1. AlGa3O6 in R3, +3% biaxial strain in the (0001) plane: DFT-LDA hole conductivity effective mass (directional harmonic mean) 1.581 mₑ, strain energy per atom 24.81 meV per atom, half-trace of the in-plane stress tensor (compression negative) 13.83 GPa
2. beta-Si3N4 in P63/m, at 5 gigapascals: RPBE atomic volume 10 A^3/atom [observed: Si3N4 (P63/m) at ambient pressure: volume 10.40 Å³/atom (295 K, diffraction)]
3. As1 In2 P1 in P-4m2, strained +2.25% in shear between [001] and [100]: r²SCAN lowest zone-center optical phonon frequency (negative if imaginary) 61.03 cm^-1
4. CeNi4Al in Cmmm, on the lattice of CeNi4Si: optB86b-vdW (remark: doubtful) near-Fermi-level density of states (DOS, window half-width ≈ 0.2 eV) 1.010 states/eV per atom
5. Sc2InGaO6 in R3, -2.4% biaxial strain in the (0001) plane: GGA-PBEsol strain along the (0001) plane normal 2.413 %
6. La1 Lu1 O3 in C2/m, -1% [100] uniaxial strain: MACE-MPA-0+D3(BJ) (machine-learned potential) strain energy per atom 0.558 meV per atom, uniaxial stress (tension positive) -1.243 GPa
7. Al1 O6 Sr2 Ta1 in P4/mmm, +1.5% equibiaxial strain in (001): SCAN (remark: doubtful) electron effective mass m* 0.44 mₑ
8. wurtzite MgO, fixed ZnO cell: r²SCAN bulk modulus B 126 GPa [observed: unstrained MgO (cubic, Fm-3m): bulk modulus 160 GPa]
9. Cd1 Hg1 S2 in P-4m2, -2.25% biaxial strain in (001), no Poisson relaxation: HSE calculated lowest direct band-gap energy E_dir 1.002 eV
10. K1 Li1 S1 in P63/mmc: PET-OMAD-S+D3(BJ) (machine-learned potential) isotropic shear modulus μ (Hill approximation) 24.13 GPa, Hill Young's modulus E_H 58.11 GPa, stiffness matrix element C11 75.32 GPa, stiffness matrix element C12 21.92 GPa, stiffness matrix element C13 16.88 GPa, stiffness matrix element C33 43.88 GPa
11. B20 MnSi, +0.5% equibiaxial strain in (001): PET-OMat-S (machine-learned potential) atomic volume 12 A^3/atom [observed: unstrained MnSi (P213): volume 11.84 Å³/atom (diffraction)]
12. Cd1 Te4 Zn3 in P-43m: AM05 isotropic shear modulus μ (Hill approximation) 20.65 GPa, Hill Young's modulus E_H 53.70 GPa, stiffness matrix element C11 62.54 GPa, stiffness matrix element C12 35.93 GPa, stiffness matrix element C44 27.72 GPa